{"compound": "Si: the Si(001) surface with 1 C, 3 O and 2 H added, structure ecd5b0", "method": "PBEsol", "total energy change from the initial state [eV]": -5.14}
{"compound": "Ti2CuHg", "space_group": "P4mm", "method": "r2SCAN meta-GGA", "E_form [eV per atom]": -0.09}
{"compound": "AlB2-type titanium diboride", "space_group": "P6/mmm", "method": "r2SCAN meta-GGA", "average volume per atom [Å^3/atom]": 8.5, "observed": "volume 8.59 Å³/atom (diffraction)"}
{"compound": "RbBaAl3Si", "space_group": "P4/nmm", "method": "r2SCAN meta-GGA", "magnetic moment per atom [μB per atom]": 0.00}
{"compound": "brucite MDH", "method": "HSE06 hybrid DFT", "calculated energy band gap [eV]": 6.45}
{"compound": "calcium aluminum silicon nitride", "space_group": "Cc", "method": "PBEsol ΔSCF, scaled to measurement", "estimated E_abs (Ce³⁺, lowest 4f→5d) [eV]": 2.67}
{"compound": "AlB2-type uranium diboride (10-11) surface", "method": "DFT (PBE)", "work function Φ [eV]": 3.23, "observed": "UB2 (P6/mmm): work function 3.3 eV (extrapolated to 0 K from linear high-temperature dependence)"}
{"compound": "Ti2Ag2N", "space_group": "P-3m1", "method": "DFT (PBEsol)", "average volume per atom [Å^3/atom]": 14.0}